Simulation summary

Formula & Space group & Case & Theory & Remark & Result & expt. \\
\hline
trigonal GeS & No. 156 & -1% biaxial strain in the (0001) plane & PBEsol on HSE06 bands+SOC & - & spherically averaged electron mobility μ$_n$ (300 K) 109.9 cm² V⁻¹ s⁻¹; μ$_n$ (∥ strain plane, avg., 300 K) 127.5 cm² V⁻¹ s⁻¹; μ$_p$ at room temperature (isotropic average) 41.47 cm² V⁻¹ s⁻¹; mean in-plane hole mobility at room temperature (plane of strain) 16.12 cm² V⁻¹ s⁻¹; hole mobility μ$_⊥$ at room temperature (perpendicular to the strain plane) 92.17 cm² V⁻¹ s⁻¹ & unstrained GeS (orthorhombic, Pnma): hole mobility 70 cm²/(V s) (300 K) \\
cubic BaKO$_6$Ta$_2$ & No. 225 & - & HSE06 & - & V/N 13.1 Å3/atom & - \\
ilmenite-type O$_3$SnZn & - & - & RS-DDH & - & calculated band-gap energy 3.98 eV & optical gap 3.7 eV (at an unstated temperature, by optical absorption) \\
tetragonal ordered YOCl$_{0.5}$Br$_{0.5}$ & No. 99 & - & SOGGA & without LO-TO splitting & highest Γ-point phonon frequency 537 cm^-1 & - \\
TiGaAl2 & I4/mmm & on the lattice of ZrGaAl2 & r²SCAN & - & intrinsic resistivity at 300 K 13.9 μΩ·cm & - \\
CsPbTlCl6 & P312 & +2% biaxial strain in the (11-20) plane & mBEEF & - & V/N 38.4 Å3/atom & - \\
tetragonal Ag$_2$BaBr$_8$ & No. 97 & +1% uniaxial strain along [110] & PET-MAD-S 1.6 (machine-learned potential) & doubtful: it relaxed to a cell whose proportions differ from the given one's by over 8% & V/N 34.1 Å3/atom & - \\
monoclinic ordered CsSi$_{0.5}$Ge$_{0.5}$H$_3$ & No. 6 & - & r²SCAN & without LO-TO splitting & highest Γ-point phonon frequency 1953 cm^-1 & - \\
orthorhombic HfInPd$_2$ & No. 65 & - & PBEsol & - & density of states within about 0.4 eV of the Fermi energy 0.495 states/eV per atom & - \\
tetragonal AgGa$_2$NaTe$_4$ & No. 82 & -2.25% biaxial strain in the (001) plane, other dimensions held & r²SCAN & without LO-TO splitting & highest Γ-point phonon frequency 219 cm^-1 & - \\
Cd3Zn2Se4Te & Cm & at 6 GPa & HISS & - & calculated band-gap energy 2.17 eV & - \\
monoclinic ordered Mg$_{0.5}$Zn$_{0.5}$Se$_{0.75}$Te$_{0.25}$ & No. 6 & - & PBEsol & - & electron effective mass 0.13 m0 & - \\
Ti2GeO6 & P-31m & - & r²SCAN & - & calculated E$_g$^dir 2.458 eV & - \\
orthorhombic AgF$_4$Rb$_3$ & No. 71 & - & vdW-DF3-opt2 & - & electron effective mass 0.65 m0 & - \\
trigonal F$_6$GeScTl & No. 149 & - & PBEsol & - & V/N 18.4 Å3/atom & - \\
tetragonal BiSb$_3$Sc$_4$Se$_4$ & No. 107 & - & r²SCAN & - & mass per unit volume 5.993 g/cm^3; avg. NN distance r$_{NN}$ 2.806 Å; cell parameter a 5.462 Å; cell parameter along the c axis 19.88 Å; mean separation ⟨d⟩ between antimony and its 5 closest neighbors 3.002 Å; mean separation ⟨d⟩ between bismuth and its 5 closest neighbors 3.034 Å & - \\
tetragonal ordered Mg$_{0.5}$Zn$_{0.5}$O & No. 122 & - & HSE06 & - & formation energy -2.11 eV/atom & - \\
Bi$_{2}$CrAlO$_{6}$ & R3, #146 & lattice fixed to that of Bi$_{2}$CrGaO$_{6}$ & r²SCAN & without LO-TO splitting & highest Γ-point phonon frequency 688 cm^-1 & - \\
MgIn2ZrN4 & I-42m & - & r²SCAN & - & static dielectric constant 11.2 & - \\
FePb2 & Fmmm & - & vdW-DF-cx & doubtful: it includes the strain energy of another functional's geometry & formation energy 0.29 eV/atom & - \\
SrMgC2O6 & R-3 & - & r²SCAN & - & formation energy -2.35 eV/atom & - \\
tetragonal NiPdTi$_4$ & No. 123 & - & r²SCAN & without LO-TO splitting & highest Γ-point phonon frequency 322 cm^-1 & - \\
monoclinic ordered SrAl$_{0.5}$Ga$_{1.5}$S$_2$Se$_2$ & No. 6 & - & r2SCAN+D4 & - & V/N 25.1 Å3/atom & - \\
BaZnO2 & P3121 & -3% uniaxial strain along [1-100] & PBEsol & - & lowest Γ-point phonon frequency excluding acoustic modes (imaginary reported as negative) 68.22 cm^-1 & - \\
tetragonal In$_6$Pt & No. 123 & - & HSE06 & doubtful: it includes the strain energy of another functional's geometry & formation energy -0.20 eV/atom & - \\
tetragonal Pb$_6$Se$_7$Sn & No. 139 & - & SevenNet-0 (machine-learned potential) & - & V/N 29.8 Å3/atom & - \\
rhombohedral ordered Ba$_{0.5}$Sr$_{0.5}$ICl & No. 160 & - & HSE06 & - & formation energy -2.29 eV/atom & - \\
Mg2AgInSe4 & I-42m & +1.5% biaxial strain in the (100) plane, other dimensions held & PBEsol & doubtful & average high-frequency dielectric constant 6.755; long-wavelength index of refraction (isotropic average) 2.599 & - \\
TiCu2Sn & I4/mmm & - & WC & - & density of states within about 0.2 eV of the Fermi energy 0.738 states/eV per atom; ⟨v$_F$⟩ 3.573 10⁵ m/s & - \\
trigonal ordered Hf$_{0.25}$Ti$_{0.75}$S$_{0.75}$Se$_{1.25}$ & No. 156 & - & rVV10 & - & bulk modulus B 38 GPa & - \\
rhombohedral Ru$_3$Si$_4$W & No. 146 & - & PBEsol & without LO-TO splitting & highest Γ-point phonon frequency 435 cm^-1 & - \\
La3YLu2Se3S3 & Cm & - & r²SCAN & - & lowest Γ-point phonon frequency excluding acoustic modes (imaginary reported as negative) 71.39 cm^-1 & - \\